DFT results

[GGA-PBEsol] GaScAl2N4 (Cm): electron band mass = 0.51 m0
[HSE06] Ge3Si (R3m, No. 160): computed lowest direct bandgap = 1.124 eV
[r²SCAN] CrB-type YSi (Cmcm), -0.8% uniaxial strain along [100]: a = 4.252 Å, cell parameter along the b axis = 10.58 Å, c lattice constant = 3.848 Å, ρ = 4.489 g/cc, average nearest-neighbor distance = 2.725 Å, min. Si–1NN distance = 2.500 Å; vs expt.: YSi (Cmcm): a = 4.25, c = 3.83 Å (on the paper's own axes); unstrained YSi (Cmcm): density = 4.53 g/cm³ (X-ray)
[HLE17] GaAl2As2Bi (I-4m2): directional harmonic mean hole mass ⟨1/m_h*⟩⁻¹ = 0.080 m0
[r²SCAN] half-Heusler PtYSb, uniaxially strained by -2.25% along [111], zero transverse strain: average nearest-neighbor distance = 2.796 Å, min. Y–1NN distance = 2.809 Å, maximum first-shell bond length around yttrium = 2.837 Å
[r²SCAN] CaC2 (P4_2/mnm, No. 136): a = 4.401 Å, c lattice constant = 5.329 Å, ρ = 2.062 g/cc, average nearest-neighbor distance = 1.661 Å, mean bond length at the Ca site for 2-fold coordination = 2.488 Å; vs expt.: CaC2 (I4/mmm): density = 2.22 g/cm³ (specific gravity)
[GGA-PBEsol] La2Rh6BC (Fm-3m): ρ = 10.22 g/cc, average nearest-neighbor distance = 2.261 Å, a = 8.420 Å, mean bond length between the La site and its 12 nearest neighbours = 2.977 Å
[r2SCAN+D3(BJ)] 1T-HfS2 (P-3m1, No. 164), uniaxially strained by +1.5% along [11-20], zero transverse strain: elastic strain energy = 2.205 meV per atom, σ_uniaxial (tensile > 0) = 2.238 GPa
[r²SCAN] CuCa2O3 (Immm, No. 71), +1% equibiaxial strain in (100): computed energy band gap = 0.00 eV; vs expt.: unstrained CuCa2O3 (Immm): band gap = 1.7 eV (electron spectroscopy)
[r²SCAN] AlWTaTi (Pmmm, No. 47): electronic DOS in a window of about ±0.2 eV centered on the Fermi energy = 0.816 states/eV per atom, avg. Fermi velocity v_F = 3.195 10⁵ m/s, direction-averaged ω_p = 4.194 eV, direction-averaged ρλ = 10.92 10⁻¹⁶ Ω m²
[r²SCAN] Rb2TeBr4 (I4/mmm, No. 139) (remark: without LO-TO splitting): ω_max(Γ) = 156 cm^-1
[PET-OMAD-S (machine-learned potential)] CdPb6Se7 (I4/mmm, No. 139) (remark: without LO-TO splitting): ω_max(Γ) = 165 cm^-1
[r²SCAN] Ni2LaCaSi4 (Amm2, No. 38): lowest zone-center optical phonon frequency (negative if imaginary) = 113.7 cm^-1
[r²SCAN] Rb2I2BrCl (Cm, No. 8), (1,1) superlattice: mean clamped-ion dielectric constant = 3.149, directionally averaged long-wavelength refractive index = 1.775
[v2-sregTM] MoW4Nb (C2/m, No. 12): electronic DOS in a window of about ±0.2 eV centered on the Fermi energy = 0.394 states/eV per atom
[r2SCAN+SOC] L12 Rh3Sc, same cell size and shape as TaRh3: electronic DOS in a window of about ±0.2 eV centered on the Fermi energy = 0.804 states/eV per atom, avg. Fermi velocity v_F = 4.347 10⁵ m/s